| crystal | space group | lab value | theory | MLFF Reuss bound on the bulk modulus at T = 300 K [GPa] |
|---|---|---|---|---|
| BeB2C2 | Pmmn, orthorhombic | - | a learned potential, Reuss's bound at 300 K, on a structure that the potential relaxed and DFT didn't | 168.5 |
| HfZr | Pmma, orthorhombic | - | PET-OMAD, Reuss's bound at 300 K (on a structure that the potential relaxed and DFT didn't) | 92 |
| layered LiCoO2 | R-3m | bulk modulus = 141 GPa (layered rhombohedral (O3), powder, 300 K, high-pressure synchrotron XRD) | PET-OMAD, Reuss's bound at 300 K (on a structure that the potential relaxed and DFT didn't) | 136 |
| AlB2-type zirconium diboride | - | bulk modulus = 218 GPa | a learned potential, Reuss's bound at 300 K, on a structure that the potential relaxed and DFT didn't | 243.3 |
| TbTa4C5 | R-3m, rhombohedral | - | PET-OMat, Reuss's bound at 300 K, on a structure that the potential relaxed and DFT didn't | 252.2 |
| Ca2PdAg2Zn4 | C2/m | - | PET-OMat, Reuss's bound at 300 K (on a structure that the potential relaxed and DFT didn't) | 54 |
| filled skutterudite BaPt4Ge12 | - | - | a learned potential, Reuss's bound at 300 K, on a structure that the potential relaxed and DFT didn't | 110.4 |
| LiHg2Cd | Cmcm, orthorhombic | - | PET-OMAD, Reuss's bound at 300 K (on a structure that the potential relaxed and DFT didn't) | 40 |
| ThAlGeSi | Cmcm | - | PET-OMat, Reuss's bound at 300 K (on a structure that the potential relaxed and DFT didn't) | 75 |
| Mo3Tl2As3 | P-6m2 | - | a learned potential, Reuss's bound at 300 K, on a structure that the potential relaxed and DFT didn't | 38.8 |
| LuB2C2 | P4/mbm, tetragonal | - | a learned potential, Reuss's bound at 300 K, on a structure that the potential relaxed and DFT didn't | 166.3 |
| Tl4Te3 | I-43d, cubic | - | a learned potential, Reuss's bound at 300 K, on a structure that the potential relaxed and DFT didn't | 32.1 |
| CaIrSi3 | I4mm, tetragonal | - | PET-OMat, Reuss's bound at 300 K (on a structure that the potential relaxed and DFT didn't) | 109 |
| Ho2MoSi2 | P4/mbm, tetragonal | - | a learned potential, Reuss's bound at 300 K, on a structure that the potential relaxed and DFT didn't | 117.4 |
| Li2Mg5Cu | P4/mmm, tetragonal | - | a learned potential, Reuss's bound at 300 K, on a structure that the potential relaxed and DFT didn't | 34.5 |
| LaCo6Ni6B6 | R-3m, rhombohedral | - | a learned potential, Reuss's bound at 300 K, on a structure that the potential relaxed and DFT didn't | 202.6 |
| RbZr2P3O12 | P2_13, cubic | - | a learned potential, Reuss's bound at 300 K, on a structure that the potential relaxed and DFT didn't | 94.5 |
| La3Te4 | I-43d | bulk modulus = 50 GPa (experimental value quoted in Table 1) | a learned potential, Reuss's bound at 300 K, on a structure that the potential relaxed and DFT didn't | 57.6 |
| antiperovskite Ni3ZnN | - | - | PET-OMAD, Reuss's bound at 300 K (on a structure that the potential relaxed and DFT didn't) | 196 |
| Y2CI | P6_3/mmc, hexagonal | - | PET-OMAD, Reuss's bound at 300 K (on a structure that the potential relaxed and DFT didn't) | 64 |
| Li6AuZn | Pm-3, cubic | - | a learned potential, Reuss's bound at 300 K, on a structure that the potential relaxed and DFT didn't | 27 |
| MnP-type WP | Pnma | - | PET-OMAD, Reuss's bound at 300 K (on a structure that the potential relaxed and DFT didn't) | 205 |
| CaCu4P2 | P42/mnm | - | a learned potential, Reuss's bound at 300 K, on a structure that the potential relaxed and DFT didn't | 103.1 |
| LuCo6Ni6B6 | R-3m, rhombohedral | - | a learned potential, Reuss's bound at 300 K, on a structure that the potential relaxed and DFT didn't | 207.2 |
| NaBa2LuSi2O8 | C2/c | - | a learned potential, Reuss's bound at 300 K, on a structure that the potential relaxed and DFT didn't | 81.8 |
| A15 Zr3Sn | Pm-3n | - | a learned potential, Reuss's bound at 300 K, on a structure that the potential relaxed and DFT didn't | 107.1 |
| ZrC (zirconium carbide) | Fm-3m, cubic | bulk modulus = 209 GPa (ultrasonic) | a learned potential, Reuss's bound at 300 K, on a structure that the potential relaxed and DFT didn't | 232.6 |
| L12 NbIr3 | - | - | PET-OMAD, Reuss's bound at 300 K (on a structure that the potential relaxed and DFT didn't) | 310 |
| Ni3MnO4 | C2/m | - | a learned potential, Reuss's bound at 300 K, on a structure that the potential relaxed and DFT didn't | 191.2 |
| NbSiAs | P4/nmm, tetragonal | - | PET-OMAD, Reuss's bound at 300 K (on a structure that the potential relaxed and DFT didn't) | 139 |
| Dy3Hg2TlSn2 | Cmcm, orthorhombic | - | a learned potential, Reuss's bound at 300 K, on a structure that the potential relaxed and DFT didn't | 63.8 |
| Co3RuAs12 | R-3 | - | a learned potential, Reuss's bound at 300 K, on a structure that the potential relaxed and DFT didn't | 121.9 |